Crystal, Symmetry, System, Functional, Remark, Result, measured
Ga₄Al₂PSb₅, R3, (101̄0)-plane biaxial strain: -1.5%, SevenNet-0 (machine-learned potential), -, strain energy 2.794 meV per atom; mean in-plane stress σ_∥ (positive = tensile) -1.046 GPa, -
PbFCl-type bismuth oxybromide, -, -, GW (G₀W₀@PBE), -, calculated lowest direct bandgap 3.764 eV; median optical transition energy 6.991 eV, "smallest direct gap = 3.0 eV (293 K, optical absorption)"
Mg₂LaBiO₆, R3, "ordered, space group R3, 25% unlike pairs", PBEsol, -, configurational energy relative to the ordered R3 structure containing 100% unlike pairs 37.53 meV per atom, -
WMoSe4, Cmm2, -, HSE06, -, calculated E_gap 1.52 eV, "Mo0.5W0.5Se2 (monolayer, P63/mmc): optical gap = 1.57 eV (monolayer, 300 K, photoluminescence)"
Ta₂S₅, C2/c, -, MACE-MPA-0 (machine-learned potential), -, Voigt–Reuss–Hill shear modulus 22.19 GPa; Young's modulus E in the Hill approximation 55.43 GPa; VRH Poisson's ratio 0.249; longitudinal sound velocity v_l (polycrystalline) 3.425 km/s; polycrystalline transverse sound velocity 1.980 km/s; Debye characteristic temperature from elastic data 233.9 K, -
chalcopyrite cadmium silicon arsenide, I4̄2d, (100)-plane biaxial strain: -0.75%, r²SCAN, -, harmonic average of the effective mass of holes over crystal directions 0.164 m₀; strain energy 0.952 meV per atom; mean in-plane stress σ_∥ (positive = tensile) -0.768 GPa, -
In₂PbCl₂Br₂, C2/m, -, LDA, -, harmonic average of the effective mass of holes over crystal directions 0.654 m₀, -
indium antimonide, Cmcm, "+2% (100) biaxial strain, out-of-plane dimension fixed", PBEsol, -, electronic DOS in a window of about ±0.4 eV centered on the Fermi energy 0.394 states/eV per atom; strain energy 7.653 meV per atom; mean in-plane stress σ_∥ (positive = tensile) 2.092 GPa, -
ScTaPt₄Ga₂, P6̄m2, 9 GPa, r²SCAN, -, calculated E_gap 0.00 eV, -
Rb₃NbO₄, I4̄2m, -, DD-r²SCANH, -, calculated lowest direct bandgap 6.801 eV, -
ZrIr₂Si₃, I4/mmm, -, SevenNet-l3i5 (machine-learned potential), without LO-TO splitting, highest optical phonon frequency at Γ 508 cm^-1, -
Mg₃Hg₃S₄Te₂, P3m1, -, MACE-MPA-0 (machine-learned potential), -, Voigt–Reuss–Hill shear modulus 13.28 GPa; Young's modulus E in the Hill approximation 36.16 GPa; elastic tensor component C11 63.17 GPa; elastic tensor component C12 35.94 GPa; elastic tensor component C13 32.85 GPa; elastic tensor component C33 60.82 GPa, -